Calculated properties

We ran PBEsol on Ge$_{5}$S$_{5}$SeSn in #156 (biaxially strained by -4.5% in the (10$\bar{1}$0) plane) (remark: doubtful: the cells may differ in a second way, such as a distortion that only some of them made, so their differences needn't come from the stated change) and found that its volume is 19.8 Å3/atom.
We ran LDA on CdO in #225 (uniaxial strain ε = +1.5% along [001]) and found that its volume is 12.6 Å3/atom. Experiment gives unstrained CdO (Fm-3m) a volume of 12.94 Å³/atom (diffraction).
We ran PBEsol on tetragonal AlGaSnBi2 in P4/nmm and found that its volume is 25.6 Å3/atom.
We ran PBEsol on Al5As3Se3 in Pmm2 (at 1 GPa) and found that its volume is 23.4 Å3/atom.
When ReV in #11 is calculated with r2SCAN, the volume is 13.9 Å3/atom.
When Ba$_{2}$N$_{2}$Ni in #139 is calculated with PBEsol, the volume is 20.9 Å3/atom.
We ran EAM (force field) on AlMo$_{4}$W in #12 (biaxially strained by -2% in the (001) plane) and found that its volume is 15.6 Å3/atom.
When MgZrAu in P4/nmm is calculated with rev-vdW-DF2, the volume is 20.3 Å3/atom.
When Se$_{5}$TeV$_{3}$ in #8 is calculated with rVV10, the volume is 21.3 Å3/atom.
When AlAuTi in #194 (biaxially strained by -0.75% in the (10$\bar{1}$0) plane) is calculated with MS-PBEl, the volume is 16.1 Å3/atom.
We ran PBEsol on CaLa$_{2}$O$_{4}$ in #63 and found that its volume is 16.2 Å3/atom.
We ran PBEsol on willemite-II N$_{4}$Si$_{3}$ in #220 (biaxially strained by +1% in the (001) plane) and found that its volume is 9.7 Å3/atom. Experiment gives unstrained N4Si3 (P63/m) a volume of 10.42 Å³/atom (diffraction).
We ran OFR2 on Si$_{3}$U in #221 and found that its volume is 15.9 Å3/atom. When it is measured, the volume is 16.44 Å³/atom (diffraction).
We ran SevenNet-l3i5 (machine-learned potential) on Co$_{3}$Hf$_{2}$Ni$_{4}$ in #12 (biaxially strained by -0.8% in the (010) plane) and found that its volume is 12.7 Å3/atom.
When Al$_{3}$In$_{2}$N$_{7}$Sc$_{2}$ in #139 (biaxially strained by -1.5% in the (001) plane) is calculated with PBEsol, the volume is 10.4 Å3/atom.
When CaGe$_{4}$O$_{10}$Sr in #1 is calculated with r2SCAN, the volume is 11.8 Å3/atom.
We ran PET-OMat-S+D3(BJ) (machine-learned potential) on CdMgTe$_{6}$Zn$_{4}$ in #156 and found that its volume is 30.0 Å3/atom.
We ran SCAN+rVV10 on Zr5TiGa2C2 in Amm2 and found that its volume is 17.1 Å3/atom.
When WC-type TeZr (uniaxial strain ε = +1.5% along [1$\bar{1}$00]) is calculated with r2SCAN, the volume is 24.4 Å3/atom. Experimentally, unstrained TeZr (P-6m2) has a volume of 23.68 Å³/atom (diffraction).
When AlNb$_{2}$ in #139 is calculated with r2SCAN, the volume is 17.4 Å3/atom.
When LuNi$_{6}$Se$_{8}$ in #225 is calculated with PBEsol, the volume is 23.2 Å3/atom.
We ran SevenNet-l3i5+D3(BJ) (machine-learned potential) on Mg2Cd8S6TeSe3 in Pm and found that its volume is 26.6 Å3/atom.
We ran HSE06+D3 on C6H6S6 in P21/c and found that its volume is 14.0 Å3/atom. Experiment gives it a volume of 13.81 Å³/atom (293 K, diffraction).
When CrHfN$_{3}$Nb in #15 is calculated with PBEsol, the volume is 10.2 Å3/atom.